DFT results

Ti3AlN (P4/mbm) was studied in HSE06, where its density of states within about 0.4 eV of the Fermi level equals 0.569 states/eV per atom.

SrHfO3 (Cmcm) (+1.5% isotropic strain within the (010) plane) was studied in HSE06, where its calculated smallest direct gap equals 5.499 eV. When SrHfO3 (Pnma) is measured, the band gap is 6.1 eV (film, spectroscopic ellipsometry).

Within WC, RbTcF6 (Fm-3m) (+1% biaxial strain in the (110) plane) is found to have a calculated band gap of 0.00 eV.

Within HSE06, Mn6N (P-31m) (+1.6% isotropic strain within the (0001) plane) is found to have a density of states within about 0.2 eV of the Fermi level of 0.585 states/eV per atom, an energy relative to the unstrained cell of 6.271 meV/atom and a mean in-plane stress, positive in tension of 6.678 GPa.

ZrTi2O (Cmmm) was studied in r²SCAN, where its density equals 5.692 g/cm³, its mean distance to the nearest neighbour equals 2.145 Å, its lattice constant a equals 4.665 Å, its lattice constant b equals 8.399 Å, its lattice constant c equals 3.023 Å and its mean distance from the Zr site to its 2 nearest neighbours equals 2.332 Å.

CdZn2Ga (P4/mmm) was studied in WC (remark: doubtful), where its mean Fermi velocity equals 12.70 10⁵ m/s.

Within Hartree-Fock, Ag2CdGeSeTe3 (Cm) (+1% [100] uniaxial strain) is found to have a volume of 35.1 Å³ per atom.

MgZnO2 (P-4m2) (+1% [001] uniaxial strain) was studied in B3LYP, where its calculated band gap equals 4.08 eV. Experiment gives MgZnO2 (alloy, P63mc) a band gap of 4.5 eV (film).